Q: What does HSE06 hybrid DFT give for barium diselenide (BaSe₂) (space group I4/mcm)?
A: The computed band gap Eg is 1.74 eV.

Q: What does PET-OMat-S (machine-learned potential) give for ScPt₆Cu (space group P4/mmm)?
A: The stiffness matrix element C44 is 101.8 GPa, the Poisson's ratio (Voigt–Reuss–Hill average) is 0.339, the longitudinal sound velocity vl (polycrystalline) is 4.174 km s⁻¹, the transverse wave speed cT in a polycrystalline solid is 2.062 km s⁻¹ and the ΘD (elastic) is 277.0 K.

Q: What does DFT (PBEsol) give for ScIrGa₂ (space group Cmcm) (ε_[010] = +1.5%, uniaxial) (remark: without LO-TO splitting)?
A: The highest phonon wavenumber at q = 0 (without LO–TO splitting) is 239 cm⁻¹.

Task: estimate the SevenNet-0 (machine-learned potential) result for CoSbTe (space group P2₁3).
Answer: heat of formation -0.24 eV atom⁻¹

Q: What does DFT (PBEsol) give for YPd6Ga (space group P4/mmm) (remark: without LO-TO splitting)?
A: The highest phonon wavenumber at q = 0 (without LO–TO splitting) is 215 cm⁻¹.

Q: What does revTPSS give for Co₂GaGe (space group Fm3̄m)?
A: The electronic density of states near the Fermi level (within about 0.2 eV) is 0.351 states/eV per atom, the Fermi-surface average of vF is 5.522 10⁵ m/s, the spin polarization near the Fermi level is 36.00 % and the largest local magnetic moment (spin contribution) is 0.681 μ_B.

Task: estimate the r2SCAN meta-GGA result for Zr₃NbN₄ (space group Pm3̄m).
Answer: volume 11.7 Å^3/atom

Task: estimate the DFT (PBEsol) result for BeCd3SeTe3 (space group Amm2).
Answer: hole conductivity effective mass (directional harmonic mean) 0.196 m_0, G_Hill 18.02 GPa, polycrystalline Young's modulus (Hill) 47.97 GPa, ω_max(Γ) of the simulation cell 440.9 cm⁻¹, Poisson's ratio (Voigt–Reuss–Hill average) 0.331 and longitudinal sound velocity vl (polycrystalline) 3.532 km s⁻¹

Task: estimate the DFT (PBEsol) result for Hg₂GeTe₄ (space group I4̄2m).
Answer: lowest Γ-point phonon frequency excluding acoustic modes (imaginary reported as negative) 35.27 cm⁻¹

When unstrained NiMn (L1_0, P4/mmm) is measured, the band gap is 0 eV (a metal, no gap).
Task: estimate the DFT (PBEsol) result for B2 NiMn (ε_[110] = +0.8%, uniaxial).
Answer: computed band gap Eg 0.00 eV

Task: estimate the DFT (PBEsol) result for Ga2SSeTe (space group Cm).
Answer: lowest Γ-point phonon frequency excluding acoustic modes (imaginary reported as negative) 45.64 cm⁻¹

Q: What does HSE06 hybrid DFT give for MgCrF₆ (space group R3̄)?
A: The heat of formation is -3.03 eV atom⁻¹.

Q: What does DFT (PBEsol) give for W₂TaAl (space group P4₂/mmc)?
A: The G_Hill is 132.7 GPa, the polycrystalline Young's modulus (Hill) is 336.7 GPa, the stiffness matrix element C11 is 494.6 GPa, the stiffness matrix element C12 is 120.0 GPa, the stiffness matrix element C13 is 124.2 GPa and the stiffness matrix element C33 is 455.2 GPa.

Q: What does MACE-MPA-0 (machine-learned potential) give for Ba₂AgCu (space group R3m) (-2% equibiaxial strain in (112̄0)) (remark: without LO-TO splitting)?
A: The highest phonon wavenumber at q = 0 (without LO–TO splitting) is 129 cm⁻¹.

Task: estimate the r2SCAN meta-GGA result for Ca₂Ga₄Se₇S (space group Pm).
Answer: εs 11.9

Task: estimate the r2SCAN+D3(BJ) result for Zr₂SSeTe₂ (space group P3m1) (ε_[112̄0] = -1%, uniaxial).
Answer: average lateral strain 0.215 %

Q: What does PET-OMat-S (machine-learned potential) give for B₃PAsSb (space group Imm2)?
A: The lowest Γ-point phonon frequency excluding acoustic modes (imaginary reported as negative) is 139.5 cm⁻¹.

Task: estimate the HSE06 hybrid DFT result for Al3N2P (space group I-4m2).
Answer: volume 13.1 Å^3/atom

Task: estimate the MACE-MPA-0 (machine-learned potential) result for ZrFeRhGa (space group F4̄3m) (+1.5% equibiaxial strain in (001)).
Answer: strain-induced change in total energy 4.046 meV atom⁻¹ and ⟨σ∥⟩ (tension positive) 2.873 GPa

Task: estimate the SOGGA11 result for NiCuAl₂ (space group P6̄m2).
Answer: electronic density of states near the Fermi level (within about 0.2 eV) 0.408 states/eV per atom, Fermi-surface average of vF 5.667 10⁵ m/s, isotropically averaged Drude plasma energy 5.862 eV, unscreened plasma energy in the basal plane 5.287 eV, ωp ∥ c 6.870 eV and orientationally averaged ρλ figure of merit 10.51 10⁻¹⁶ Ω m²

Task: estimate the DFT (PBEsol) result for Ag2LiSb (space group P63/mmc).
Answer: volume 19.5 Å^3/atom

Q: What does r2SCAN meta-GGA give for LiNbO3-type MgTiO3 (space group R3c) (+2% uniaxial strain along [11-20])?
A: The strain-induced change in total energy is 3.263 meV atom⁻¹ and the uniaxial stress σ (positive in tension) is 5.167 GPa.

Q: What does revTPSS give for Cu2VTeS3 (space group Cm) (+0.75% biaxial strain in the (001) plane)?
A: The computed band gap Eg is 0.00 eV.

Experiment gives Ga (Cmcm) a volume of 18.68 Å³/atom (257 K, diffraction).
Task: estimate the HSE06 hybrid DFT result for elemental gallium (Ga) (space group R3̄m).
Answer: volume 22.2 Å^3/atom

Task: estimate the rVV10 result for MgHfN₂ (space group R3̄m) (-1.5% strain along the [0001] axis, no transverse cell relaxation).
Answer: strain-induced change in total energy 3.204 meV atom⁻¹ and uniaxial stress σ (positive in tension) -5.444 GPa

Q: What does SOGGA give for KAgN2S6 (space group R3m) (remark: doubtful: the cell and its end members may not have kept one structure)?
A: The alloy formation enthalpy from the R3m parent compounds KNS₃ and AgNS₃ is 22.41 meV atom⁻¹.

Task: estimate the optB88-vdW result for Ag₂AsS₃ (space group Imm2) (-4.5% (100) biaxial strain, out-of-plane dimension fixed) (remark: doubtful: the average over energy may be far from the value at the Fermi level itself, and can even change the other way).
Answer: electronic density of states near the Fermi level (within about 0.2 eV) 0.652 states/eV per atom

Q: What does HSE12 give for Ca₂TaO₄ (space group I4/mmm) (external pressure of 2 GPa)?
A: The lowest Γ-point phonon frequency excluding acoustic modes (imaginary reported as negative) is -47.34 cm⁻¹.

Task: estimate the DFT (PBEsol) result for Ca2Co2O5 (space group Ima2) (remark: not the ground state).
Answer: magnetic moment 0.54 μB per atom

Q: What does DFT (PBEsol) give for dimanganese arsenide (Mn₂As) (space group P4/nmm)?
A: The heat of formation is -0.16 eV atom⁻¹.

Task: estimate the HISS+SOC result for ZrSi2Ge3 (space group P3m1).
Answer: volume 23.6 Å^3/atom

Task: estimate the PET-OMat-S (machine-learned potential) result for Pd₃Ga₂B (space group Pmm2).
Answer: volume 14.3 Å^3/atom